Simulation summary

* ordered Ga0.4Al0.6As0.6Sb0.4 (#119), (100) face, 6.2 Å thick film: GAM (remark: doubtful: the gap is so narrow that the bands may be crossed or inverted) theoretical smallest direct gap 0.634 eV
* SrGeTeO6 (P312), (11-20) surface, 7.6 Å film: HSE06 hybrid DFT theoretical smallest direct gap 3.483 eV
* Ga2AlP2Sb (Cm): GW (G0W0@r2SCAN) theoretical smallest direct gap 1.489 eV
* SrAu2SnSe4 (#23): HSE12s theoretical smallest direct gap 1.022 eV
* InSb5Te9 (#8), isolated sheet, 2L: HISS theoretical smallest direct gap 0.872 eV
* ordered Ga0.6Al0.4P (#5), (100) face, 12.9 Å thick film: r2SCAN meta-GGA theoretical smallest direct gap 1.560 eV
* ScTaO4 (#31): sX-LDA theoretical smallest direct gap 5.610 eV
* CsAlSe2 (#40), (110) face, 8.3 Å thick film: r2SCAN meta-GGA theoretical smallest direct gap 2.780 eV
* ordered Ga0.5Al0.5Cl2 (#14), (001) face, 9.4 Å thick film: HSE06 hybrid DFT theoretical smallest direct gap 5.361 eV
* Ba2MgAsSb, (100) film, about 10 Å thick (on the ordered crystal's own axes): DFT (PBEsol) theoretical smallest direct gap 0.756 eV
* SrSeO3 (#11), (001) face, 18.7 Å thick film: r2SCAN meta-GGA theoretical smallest direct gap 4.166 eV
* Sb2SeTe2 (#11): TASK theoretical smallest direct gap 0.699 eV; vs experiment: Sb2SeTe2 (alloy, R-3m): band gap 0.38 eV (4.2 K, infrared transmission)